DFT results

lanthanum nickel tin oxide La2NiSnO6 [P4/mmm, No. 123], at 6 GPa; MACE-MPA-0 (machine-learned potential); volume: 13 Å³ per atom
Pd-Au-Ag compound PdAu4Ag [F-43m, No. 216]; DFT-LDA; formation energy: 0.2 eV per atom
MnGe3SSe3 [Cm, No. 8]; PBEsol+U (remark: not the ground state); largest spin moment on one atom: 4.559 μB
SnGeBi4Te8 [C2/m]; r²SCAN+rVV10; mean electron effective mass: 0.14 electron masses
lithium orthotantalate [I-43m, No. 217]; r²SCAN; Poisson's ratio (Hill average): 0.237; longitudinal speed of sound in a polycrystal: 5.766 km/s; transverse speed of sound in a polycrystal: 3.387 km/s; elastic Debye temperature: 532.0 K
magnesium cadmium zinc selenide Mg3Cd2ZnSe6 [P-4m2, No. 115]; DFT-LDA (remark: doubtful: it includes the strain energy of another functional's geometry); formation energy: -0.9 eV per atom
Cs2SiH6 [Fm-3m, No. 225], ε_[001] = +2%, uniaxial; GAM (remark: doubtful); hole mass (harmonic mean over directions): 1.925 m_e
magnesium cadmium zinc sulfide MgCd2ZnS4 [P-42m, No. 111], using the MgCd2ZnSe4 cell parameters; HSEsol; calculated smallest direct gap: 2.321 eV
Pb2CaB6O12 [R-3, No. 148]; GLLB-SC; calculated band gap: 7.0 eV
Lu4FeMg3 [P4/mmm]; PET-OMat-S (machine-learned potential) (remark: without LO-TO splitting); highest zone-center phonon frequency: 207 cm⁻¹
Ag6GeSO8 [I4_1/amd, No. 141], (001) biaxial strain, ε = +1%; GGA-PBEsol; volume: 14 Å³ per atom [experiment: unstrained Ag6GeSO8 (I41/amd): volume = 14.42 Å³/atom (diffraction)]
tungsten sulfoselenide [Imm2, No. 44]; r²SCAN+D3(BJ); calculated band gap: 1.1 eV [experiment: WSeS (P3m1): optical gap = 1.9 eV (film, 1 layer, 0 K, photoluminescence)]
Al2Ga3N3As2 [C2, No. 5], +3% biaxial strain parallel to (001), zero out-of-plane strain; HSE12; calculated smallest direct gap: 1.986 eV
ruthenium tin silicide Ru5Sn2Si [I4/mmm, No. 139]; GGA-PBEsol (remark: doubtful); density: 10.83 g/cm³; mean distance to the nearest neighbour: 2.632 Å; lattice constant a: 4.250 Å; lattice constant c: 13.09 Å; mean distance from the Ru site to its first shell of neighbours: 2.773 Å
iron boride Fe4B3 [C2/c, No. 15]; r²SCAN+rVV10; density of states within about 0.4 eV of the Fermi level: 0.473 states/eV per atom; spin polarisation near the Fermi level: -27.83 %; largest spin moment on one atom: 2.225 μB
C18H10Cl2O2S2 [P-1, No. 2], at 0.5 GPa; r²SCAN+D3(BJ); volume: 11 Å³ per atom [experiment: C18H10Cl2O2S2 (P-1) at ambient pressure: volume = 11.20 Å³/atom (130 K, diffraction)]